DFT-PBEsol predicts that titanium disulfide (space group Pca21) has a calculated minimum vertical band gap of 0.412 eV.
hybrid DFT (HSE06) predicts that InAl2AsP2 (space group P3m1) has a calculated minimum vertical band gap of 2.485 eV, a hole eff. mass (directional harmonic avg.) of 0.274 mₑ, a G_VRH of 42.42 GPa, an E_VRH of 107.7 GPa, a stiffness matrix element C11 of 142.0 GPa and a stiffness matrix element C12 of 49.62 GPa.
r²SCAN50 gives Ag2HgSiSe4 (space group I-42m) a calculated minimum vertical band gap of 3.299 eV.
mBEEF gives Ba2ScBiO6 (space group R-3) a calculated minimum vertical band gap of 2.212 eV.
DD-RSH-CAM predicts that MgZnTe2 (space group P-4m2) (-2.25% biaxial strain in the (001) plane) has a calculated minimum vertical band gap of 3.040 eV.
LAK gives ZnIn2SiO6 (space group R-3) a calculated minimum vertical band gap of 2.700 eV.
PBEsol+D3(BJ)+SOC gives KLi2Sb (space group R3m) a calculated minimum vertical band gap of 0.256 eV.
HSEsol predicts that CaBe2P2 (space group P-3m1) (in the SrBe2P2 lattice) has a calculated minimum vertical band gap of 1.895 eV.
evGW@r²SCAN predicts that cubic cadmium fluoride (-2.25% uniaxial deformation along [111]) has a calculated minimum vertical band gap of 7.636 eV. In experiments on unstrained CdF2 (Fm-3m), the smallest direct gap is 8.7 eV.
hybrid DFT (HSE06) gives BePbPAs (space group I212121) a calculated minimum vertical band gap of 0.599 eV.
WC gives PbZn4SSe4 (space group I-4m2) a calculated minimum vertical band gap of 1.377 eV.
hybrid DFT (HSE06) predicts that wurtzite magnesium telluride (space group P63mc) (at 2 GPa) has a calculated minimum vertical band gap of 3.549 eV. Experimentally, MgTe (β, wurtzite, P63mc) at ambient pressure has a band gap of 3.49 eV (direct).
hybrid DFT (HSE06) gives KLaHf2O6 (space group P4/mmm) (in the KLaTi2O6 lattice) a calculated minimum vertical band gap of 5.229 eV.
r²SCAN+SOC predicts that Pb4ZnS3Se2 (space group I4mm) (in the Pb4CdS3Se2 lattice) has a calculated minimum vertical band gap of 0.747 eV.
r²SCAN0 predicts that ZnScAlSe3Te (space group P1) (in the ZnGaAlSe3Te lattice) has a calculated minimum vertical band gap of 3.606 eV.
hybrid DFT (HSE06) gives CsRb2Br3 (space group P-3m1) (in the CsRb2Cl3 lattice) a calculated minimum vertical band gap of 5.772 eV.